Crystal; Space group; System; Theory; Remark; Highest phonon wavenumber at q = 0 (without LO–TO splitting) [1/cm]; expt.
Ti3Au2; I4/mmm, No. 139; -; DFT (PBEsol); without LO-TO splitting; 272; -
Pt7Ni2; P-31m, No. 162; +0.8% isotropic strain within the (11-20) plane; SevenNet-0 (machine-learned potential); without LO-TO splitting; 199; -
Sn2Si2Ge; R3m, No. 160; under uniaxial strain of -0.8% in the [0001] direction; DFT (PBEsol); without LO-TO splitting; 397; -
InAsSSe3; P1, No. 1; -; r2SCAN meta-GGA; without LO-TO splitting; 389; -
Sr2Au; Cmce, No. 64; -; HSE06 hybrid DFT; without LO-TO splitting; 101; -
GeSn4SeTe4; I4mm, No. 107; -; r2SCAN meta-GGA; "doubtful: the cells may differ in a second way, such as a distortion that only some of them made, so their differences needn't come from the stated change; without LO-TO splitting"; 159; -
InNbO4; P21/c, No. 14; -; DFT (PBEsol); without LO-TO splitting; 815; InNbO4 (P2/c): highest zone-centre phonon 817 cm⁻¹ (powder, Raman spectroscopy)
HfPbGe2O8; Cmm2, No. 35; -; r2SCAN meta-GGA; without LO-TO splitting; 803; -